vanadium oxysulfate (VO(SO4)) (C2, no. 5), temperature: 300 / r2SCAN+U (remark: without scattering by spins) / largest principal value of the r2SCAN+U BTE lattice thermal conductivity tensor at 300 K 9.22 W/(m·K) / directionally averaged isotopically pure lattice thermal conductivity κ_lat at 300 K from the Boltzmann transport equation with r²SCAN+U 6.67 W/(m·K) / BTE-calculated LTC along the a axis at 300 K using r2SCAN+U 9.21 W/(m·K) / b-axis κ_L at 300 K from the phonon BTE with r2SCAN+U 2.71 W/(m·K) / c-axis lattice thermal conductivity at 300 K from the Boltzmann transport equation with r2SCAN+U 8.03 W/(m·K)
Zn2SnGeP4 (I-4, no. 82), temperature: 300 / Boltzmann equation in PET-MAD, on a structure that the potential relaxed and DFT didn't / relative coherence contribution to the lattice thermal conductivity at 300 K (BTE, machine-learned potential) 0.27 % / τ_4ph⁻¹/τ_tot⁻¹ for heat-carrying phonons at T = 300 K (machine-learned potential, Boltzmann equation) 9.6 % / Λ_50 at 300 K (phonon BTE, MLIP) 345.0 nm / a-axis lattice thermal conductivity at 300 K (BTE, machine-learned potential) 31.40 W/(m·K) / κ_ph,b (300 K, MLIP + BTE) 31.40 W/(m·K) / c-axis κ_lat at 300 K from Boltzmann transport with a machine-learned force field 30.09 W/(m·K)
Ba2ZnN2 (I4/mmm, no. 139), temperature: 600, bands: hse06, carriers: electrons, doping: 19 / r2SCAN's bands fitted to HSE06's (with spin-orbit coupling) / band gap used in the calculation (HSE06 with spin-orbit coupling) 1.21 eV
CsAsTe (P-42_1c, no. 114), temperature: 300 / Boltzmann equation in r2SCAN+rVV10 / mean κ_lat at T = 300 K obtained by solving the phonon Boltzmann equation with r2SCAN force constants 0.22 W/(m·K) / r2SCAN BTE phonon thermal conductivity κ_ph in the direction of poorest heat conduction at 300 K 0.14 W/(m·K) / ratio of κ_L in the most conductive direction to that in the least conductive at 300 K (Boltzmann transport, r²SCAN) 1.81 / mean relative phonon linewidth at 300 K (dispersion-corrected r2SCAN) 7.3 % / wave-like tunneling fraction of the lattice thermal conductivity at 300 K from r2SCAN with van der Waals corrections 54 %
magnesium silicon arsenide (MgSiAs2) (Pna2_1, no. 33), start: r²SCAN / GW (G₀W₀@r2SCAN) / calculated band-gap energy 2.4 eV; vs experiment: MgSiAs2 (I-42d): optical gap 1.83 eV (at an unstated temperature)
Ni3Pt (P6_3/mmc, no. 194) / DFT-PBEsol / electron-phonon resistivity at 300 K along the direction of highest conductivity 3.68 uOhm cm / mean spin polarisation of the phonon-limited current 88 % / magnitude of the mean spin polarization P of the phonon-limited conductivity 88 % / max. current spin polarization P_max over all directions (e–ph scattering only) 91 %
indium(III) bromide (InBr3) (P6_322, no. 182), temperature: 300 / Boltzmann equation in PET-MAD, on a structure that the potential relaxed and DFT didn't / τ_4ph⁻¹/τ_tot⁻¹ for heat-carrying phonons at T = 300 K (machine-learned potential, Boltzmann equation) 10.9 % / Λ_50 at 300 K (phonon BTE, MLIP) 24.6 nm / a-axis lattice thermal conductivity at 300 K (BTE, machine-learned potential) 0.64 W/(m·K) / κ_ph,b (300 K, MLIP + BTE) 0.64 W/(m·K) / c-axis κ_lat at 300 K from Boltzmann transport with a machine-learned force field 0.70 W/(m·K)
Mo2Tc5Ge2 (Cmcm, no. 63) / DFT-r2SCAN / magnetic moment per atom 0.0 Bohr magnetons per atom
CuAu2TaTe4 (P-42c, no. 112) / DFT-r2SCAN / ρ_calc 8.12 g cm⁻³ / energy relative to the most stable decomposition products -4 meV per atom / energy of cohesion 3.76 eV atom⁻¹
scandium phosphide (ScP) (F-43m, no. 216) / HSEsol / formation energy per atom -1.1 eV atom⁻¹; vs experiment: ScP (Fm-3m): formation enthalpy -343 kJ/mol (298 K, Knudsen effusion at 1767-2209 K)
CrRu(BO3)2 (R-3) / r2SCAN+U / formation energy per atom -2.2 eV atom⁻¹
SnSeS (P-3m1, no. 164), temperature: 300 / Boltzmann equation in r2SCAN+rVV10 / mean κ_lat at T = 300 K obtained by solving the phonon Boltzmann equation with r2SCAN force constants 8.19 W/(m·K) / r2SCAN BTE phonon thermal conductivity κ_ph in the direction of poorest heat conduction at 300 K 0.89 W/(m·K) / κ_L,max/κ_L,min (r2SCAN+vdW, 300 K) 13.3 / mean relative phonon linewidth at 300 K (dispersion-corrected r2SCAN) 1.9 % / proportion of κ_L due to wave-like phonon tunnelling at 300 K (Boltzmann equation, r2SCAN) 1.25 %